Simulation summary

ZnNi3N [Cmcm, orthorhombic] was studied in DFT (r2SCAN), where its calculated electronic band gap equals 0.00 eV. Measurements on ZnNi3N (perovskite, Pm-3m) find a band gap of 0 eV (a metal, no gap).

Within DFT (PBEsol), InPdNi4P [P4/mmm, tetragonal] is found to have a ρph(300 K) along the most conductive axis of 9.38 μΩ·cm, a ratio of the largest to the smallest principal resistivity of 1.63, a ρph(77 K) from Ziman's resistivity formula of 1.95 μΩ·cm, a phonon-limited temperature coefficient of resistivity α (300 K) of 0.367 % per K, an electron momentum relaxation time at 300 K (Drude model) of 39.1 fs and a Drude plasma frequency ωp from PBEsol of 3.15 eV.

Within r2SCAN+rVV10, CuAg2RbTe2 [C2/m, monoclinic] is found to have an enthalpy of formation of -0.40 eV atom⁻¹.

Within vdW-DF3-opt2, OsSbP [Pmn2_1, orthorhombic] is found to have a calculated electronic band gap of 0.36 eV.

thorium nitride fluoride [R-3m, rhombohedral] was studied in r2SCAN+D4, where its density ρ equals 9.41 g/cc and its energy above the convex hull of competing phases equals -120 meV per atom.

Al2YbGe2 [P-3m1, trigonal] was studied in DFT (r2SCAN), where its net spin moment equals 0.00 μB per atom.

YAs2O4Cl [P2/c, monoclinic] was studied in r2SCAN+D4, where its lowest optical phonon frequency at Γ equals 86 cm^-1, its maximum phonon frequency ω_max at Γ (with NAC) equals 820 cm^-1 and its minimum principal static dielectric constant εs,min equals 14.18.

LaCaBa2Sb3 [P3c1, trigonal] was studied in r2SCAN+rVV10, where its net spin moment equals 0.00 μB per atom.

anti-CdI2-type dititanium oxide (compare: structure) was studied in RPBE against the same structure, where its RPBE energy above the lower-energy polymorph in the attempt's report equals 10 meV per atom.

HfAs [P6_3/mmc, hexagonal] was studied in DFT (r2SCAN), where its ρph(300 K) along the most conductive axis equals 20.15 μΩ·cm, its ratio of the largest to the smallest principal resistivity equals 2.18, its phonon-limited resistivity at 77 K from the Ziman formula (r2SCAN) equals 5.88 μΩ·cm, its r2SCAN relative temperature coefficient of the electron-phonon resistivity, d(ln ρ)/dT, at 300 K equals 0.35 % per K, its Drude relaxation time at 300 K (r2SCAN) equals 9.5 fs and its ħω_p (r²SCAN) equals 4.05 eV.

Zn4PtBa [P-6m2, hexagonal] was studied in r2SCAN+rVV10, where its density ρ equals 8.51 g/cc, its energy above the convex hull of competing phases equals 90 meV per atom, its cohesion energy equals 2.87 eV atom⁻¹ and its D(EF) equals 0.44 per eV per atom.

Within r2SCAN+rVV10 with independent particles and HSE06's gap, RbSnI3 [R3c] is found to have a high-frequency dielectric constant ε∞ in the independent-particle approximation of 6.46, a polarization anisotropy of the absorption onset of 0.07 eV and a linear absorption coefficient at a wavelength of 589 nm of 12.28 per μm.

I-copper tungsten sulfide [I-42m, tetragonal] was studied in r2SCAN+D4, where its net spin moment equals 0.00 μB per atom.

Cu11Mg4Ba2 [P-3m1, trigonal] was studied in DFT (PBEsol), where its net spin moment equals 0.00 μB per atom.

Within hybrid DFT (HSE06), Hg2P3Cl [C2/c, monoclinic] is found to have a calculated Eg (direct) of 2.30 eV and a density ρ of 6.56 g/cc.

Within hybrid DFT (HSE06), HgB4N4 [P-6m2, hexagonal] is found to have a calculated Eg (direct) of 4.93 eV.

lutetium orthophosphate [I4_1/a, tetragonal] was studied in DFT (r2SCAN), where its volume per atom equals 10.4 Å³/atom. Measurements on LuPO4 (I41/amd) find a volume of 11.44 Å³/atom (298 K, diffraction).

barium hexafluoroplumbate [R-3, rhombohedral] was studied in r2SCAN+rVV10, where its net spin moment equals 0.00 μB per atom.

CaSn3 [Pm-3m] was studied in DFT (PBEsol), where its square-wire resistivity ρ (w = 8 nm, T = 300 K) equals 44.1 μΩ·cm.

Within r2SCAN+rVV10, Al2Zr3C4 [R-3m, rhombohedral] is found to have a hyperbolic bandwidth of 0.62 eV, a chroma C* of 11, a lightness in CIE L*a*b* colour space of 65, an a* of 6, a b* (yellowness/blueness) of 10 and a smallest principal value of ħω_p of 1.91 eV.

Within DFT (r2SCAN), Pt2MgLiSb2 [I-42d, tetragonal] is found to have an enthalpy of formation of -0.72 eV atom⁻¹.

Within DFT (r2SCAN), Cd2IBr [P3m1, trigonal] is found to have a calculated Eg (direct) of 2.22 eV.

Within DFT (r2SCAN), ZnCu2Ti [Fm-3m, cubic] is found to have a phonon-limited resistivity at 300 K along the most conductive direction (r2SCAN) of 16.55 μΩ·cm, a maximum-to-minimum directional resistivity ratio from the r²SCAN functional of 1, a ρph(77 K) from Ziman's resistivity formula of 2.70 μΩ·cm, a r2SCAN relative temperature coefficient of the electron-phonon resistivity, d(ln ρ)/dT, at 300 K of 0.36 % per K, a Drude relaxation time at 300 K (r2SCAN) of 16.2 fs and a ħω_p (r²SCAN) of 4.27 eV.

Within DFT (r2SCAN), Al2Ga3SiSb4 [C2, monoclinic] is found to have an enthalpy of formation of -0.13 eV atom⁻¹.

Within r2SCAN+rVV10, NiCaSi [Pnma, orthorhombic] is found to have a net spin moment of 0.00 μB per atom.

Within DFT (r2SCAN), Mg2LuSbO6 [R3, rhombohedral] is found to have a volume per atom of 11.5 Å³/atom.

AgSiF5 [I-4, tetragonal] was studied in r2SCAN+rVV10, where its net spin moment equals 0.00 μB per atom.

Mn2SrN2 [I4/mmm, tetragonal] was studied in DFT (r2SCAN), where its enthalpy of formation equals -0.64 eV atom⁻¹.

Within DFT (PBEsol), Zr2Rh [I4/mcm] is found to have an ωln of 10.1 meV, a λL (clean limit) of 85 nm, a superconducting coherence length in the clean limit of 7 nm, a superconducting gap anisotropy on the Fermi surface of 30 % and an electron–phonon coupling constant times mean square phonon energy of 270 meV².

Ca2La3N3H4 [R-3m] was studied in DFT (r2SCAN), where its volume per atom equals 16.0 Å³/atom.

Mg2ZnAs2 [P3m1] was studied in DFT (r2SCAN), where its net spin moment equals 0.00 μB per atom.

Within hybrid DFT (HSE06), tetragonal lead tellurite is found to have a calculated electronic band gap of 3.73 eV.